First-principles data

formula; space group; system; theory; remark; result; experiment
FeCoB; Amm2, orthorhombic; +3% uniaxial strain along [100]; WC; -; total magnetic moment per atom 0.97 μB per atom; -
SnGe3Si2N8; Pm, monoclinic; -; SevenNet-l3i5 (machine-learned potential); -; compression modulus 140 GPa; -
Sr3Mn2O5Br2; I4/mmm, tetragonal; -; DFT-LDA; -; total magnetic moment per atom 0.66 μB per atom; -
Cd4BeTe5; R3m; -; PET-MAD-S 1.6 (machine-learned potential); -; mean atomic volume 32.6 Å³/atom; -
TaMoNi6; P-6m2; at 2.5 GPa; GGA-PBEsol; -; mean atomic volume 11.6 Å³/atom; -
RhIrO4; Cmmm, orthorhombic; -; r²SCAN; -; N(E) within ~0.2 eV of EF 0.531 states/eV per atom; -
C15 ZrCo2; Fd-3m, cubic; spins ferromagnetic; PW91; doubtful: it includes the strain energy of another functional's geometry; formation energy from the elements -0.35 eV atom⁻¹; ZrCo2 (Fd-3m): formation enthalpy -107 kJ/mol (298 K, direct synthesis calorimetry)
Fe2AsCl; -; two-dimensional crystal, -0.8% uniaxial strain along a shortest lattice vector; GGA-PBE; doubtful; WF 5.11 eV; -
magnesium silicon nitride (MgSiN2); P3m1, trigonal; -; DFT-LDA; -; mean atomic volume 10.6 Å³/atom; -
AgInBr2; P-3m1, trigonal; +1.5% biaxial strain in the (0001) plane; optB88-vdW; -; computed minimum direct band gap 1.773 eV; -
Pu2C3-type lanthanum sesquicarbide; -; +0.8% biaxial strain in the (001) plane; GGA-PBE; -; "density 6.006 g/cm3; ⟨dNN⟩ 1.873 Å; shortest La nearest-neighbour distance 2.692 Å; first-shell La bond distance (max.) 3.028 Å; strain perpendicular to the (001) plane -0.496 %"; unstrained La2C3 (I-43d): density 6.079 g/cm³ (X-ray density)
sphalerite (zinc sulphide); -; -; WC; -; computed minimum direct band gap 2.042 eV; band gap 3.6 eV (sphalerite)